First-principles data

Within HSE06, full-Heusler Fe₂MnSi ((001) plane strained biaxially by +2%, remaining dimensions unchanged) is found to have a calculated energy band gap of 0.00 eV.
Within PBEsol, Cd₄SSe₂Te in P-4m2, tetragonal (ε_[001] = +0.5%, uniaxial) is found to have an average volume per atom of 28.7 Å^3/atom.
ordered AlSb₀.₈₇₅As₀.₁₂₅ in Fmm2, orthorhombic was studied in r2SCAN+D3(BJ), where its reciprocal of the direction-averaged inverse hole effective mass equals 0.209 mₑ.
As measured, unstrained NbRu2Al (Fm-3m) has a volume of 14.43 Å³/atom (diffraction). Within PBEsol, NbRu2Al in P4/mmm (-1% biaxial strain in the (100) plane) is found to have an average volume per atom of 14.2 Å^3/atom.